Calculated properties

| Crystal | Symmetry | System | expt. | Method | Remark | Result |
|---|---|---|---|---|---|---|
| orthorhombic PtSn4(001) | Ccce, No. 68 | slab thickness = 9.6 Å | - | r2SCAN meta-GGA | - | E_surf 0.65 J/m² |
| C15 TaV2 | Fd-3m, No. 227 | v_Ta^{0} center, 24-atom supercell | - | r2SCAN meta-GGA | doubtful | density of states N(E) averaged over approximately EF ± 0.4 eV 1.125 states/eV per atom |
| orthorhombic ordered Si1.5Ge0.5C(100) | Imm2, No. 44 | slab thickness = 6.2 Å | - | GGA-PBEsol | - | E_surf 1.62 J/m² |
| rhombohedral Al3Co3Ti2(11-20) | R3m, No. 160 | slab thickness = 4.1 Å | - | EAM (force field) | - | E_surf 1.49 J/m² |
| rhombohedral ordered Cd0.5Zn0.5S(11-20) | R3m, No. 160 | slab thickness = 4.0 Å | - | HSE06@PBE | - | ionization potential (IP) 6.86 eV |
| Ca2N | R-3m | (11-20) surface, 5.4 Å film | - | r2SCAN+D4 | - | density of states N(E) averaged over approximately EF ± 0.2 eV 0.571 states/eV per atom |
| rhombohedral Bi | R-3m | (11-20) surface, 9.2 Å film | Bi (R-3m): work function = 4.17 eV (mean of literature values, contact potential) | WC | - | electron work function 3.90 eV |
| Ta3Co3Ge2Si | P-62m | - | - | revPBE | - | spin polarization near EF -4.79 %; highest spin magnetic moment among all atomic sites 0.336 Bohr magnetons |
| orthorhombic ordered Ta0.25Nb0.75O2(100) | Cmmm, No. 65 | slab thickness = 3.5 Å | - | GGA-PBEsol | - | density of states N(E) averaged over approximately EF ± 0.2 eV 0.657 states/eV per atom |
| rhombohedral CoSi2 | R-3m, No. 166 | at a (111) biaxial strain of -1% | - | SCAN | - | density of states N(E) averaged over approximately EF ± 0.4 eV 0.339 states/eV per atom |
| monoclinic ordered Si0.5Ge0.5O2(100) | P21, No. 4 | slab thickness = 13.2 Å | - | HSE06 hybrid DFT | - | calculated energy band gap 2.71 eV |
| triclinic GeSSe5Sn2 | P1, No. 1 | Se_i^{0} center, pure-element reservoirs, 36-atom supercell | - | DFT-LDA | - | E_f 0.67 eV |
| CuO | - | isolated sheet | - | GGA-PBEsol | - | lattice constant a 3.813 Å; nearest-neighbor distance averaged over all atoms 1.923 Å; height difference Δz between the highest and lowest atoms 0.508 Å; average bond length from O to its 4 closest atoms 1.923 Å |
| orthorhombic GeO8Si2Sn | Cmmm, No. 65 | - | - | HSE06 hybrid DFT | - | calculated maximum bandgap in the neighbourhood of the Fermi energy 4.097 eV; calculated gap between the highest occupied and lowest unoccupied levels 4.097 eV |
| tetragonal ordered Al0.5Ga0.5P | P-4m2, No. 115 | Se_P center, 1 out of 16 | - | GGA-PBEsol | - | substitution energy E_sub 0.59 eV |
| stibioclaudetite (AsO3Sb) | P21/c, No. 14 | - | - | PBE+D3(BJ) | - | mixing enthalpy with respect to P21/c As2O3 and P21/c Sb2O3 -25.93 meV atom⁻¹ |
| tetragonal Al4Ni3Pt(110) | P4/mmm, No. 123 | slab thickness = 6.1 Å | - | GGA-PBEsol | - | nearest-neighbor distance averaged over all atoms 2.463 Å; film thickness measured between the outermost atomic centers 4.399 Å; smallest interatomic separation 2.385 Å |
| AgCd | - | (11-20) thin film, approx. thickness 8 Å, Cu instead of the outermost Ag | - | GGA-PBEsol | doubtful | density of states N(E) averaged over approximately EF ± 0.2 eV 0.408 states/eV per atom |
| SrPtGe3 | I4mm | (100) surface, 6.7 Å film | - | GGA-PBEsol | - | density of states N(E) averaged over approximately EF ± 0.2 eV 0.485 states/eV per atom |
| trigonal In3Ni2(10-10) | P-3m1, No. 164 | slab thickness = 3.8 Å | - | GGA-PBEsol | - | density of states N(E) averaged over approximately EF ± 0.2 eV 0.894 states/eV per atom |
| scheelite-type O4VY(001) | - | slab thickness = 8.3 Å | - | r2SCAN meta-GGA | - | conduction band minimum below the vacuum level 4.51 eV |
| rhombohedral C2TaTi(10-10) | R-3m, No. 166 | slab thickness = 4.5 Å | - | GGA-PBEsol | - | E_surf 4.44 J/m² |
| TiVSi4 | Amm2 | - | - | GGA-PBE | - | atomic volume 13.7 Å3/atom |
| hexagonal ordered ZnS0.5Se0.5 | P63mc, No. 186 | - | - | GGA-PBEsol | - | calculated smallest valence-to-conduction band gap at the same k-point 1.199 eV |
| cubic FLi | Fm-3m, No. 225 | - | volume = 8.17 Å³/atom (diffraction) | GGA-PBE | - | atomic volume 8.4 Å3/atom |
| anatase-type O2Zr(110) | - | slab thickness = 5.6 Å | O2Zr (monoclinic, P21/c): mean surface energy = 2.9 J/m² (surface enthalpy, hydrated surface, averaged over facets, calorimetry on nanoparticles) | GGA-PBE | doubtful: it includes the strain energy of another functional's geometry | E_surf 1.36 J/m² |
| tetragonal Mo2W | I4/mmm, No. 139 | Ta_Mo center, 1 out of 18 | - | GGA-PBEsol | - | density of states N(E) averaged over approximately EF ± 0.4 eV 0.568 states/eV per atom |
| trigonal C5NZr6 | P-3m1, No. 164 | V_Zr^{0} center (site 3 of 3), pure-element reservoirs, 36-atom supercell | - | LAK | doubtful: it includes the strain energy of another functional's geometry | E_f 9.37 eV |
| NiTe | - | (10-10) film, about 10 Å thick, with S for the outermost Te | - | GGA-PBE | - | density of states N(E) averaged over approximately EF ± 0.2 eV 0.728 states/eV per atom |
| tetragonal BS3Sc | I-4m2, No. 119 | Be_B center, 1 out of 5 | - | MACE-MPA-0 (machine-learned potential) | - | substitution energy E_sub -1.46 eV |
| rhombohedral ordered Zr0.5Ti0.5N(10-10) | R-3m, No. 166 | slab thickness = 4.5 Å | - | RPBE | doubtful: it includes the strain energy of another functional's geometry | E_surf 2.53 J/m² |
| hexagonal S2Ti | P63/mmc, No. 194 | - | S2Ti (hexagonal, P-3m1): density = 3.22 g/cm³ | PBE+D3(BJ) | - | lattice constant a 3.309 Å; unit-cell edge length c 11.58 Å; calculated density 3.387 g/cm³; nearest-neighbor distance averaged over all atoms 2.428 Å; avg. interlayer spacing 5.790 Å |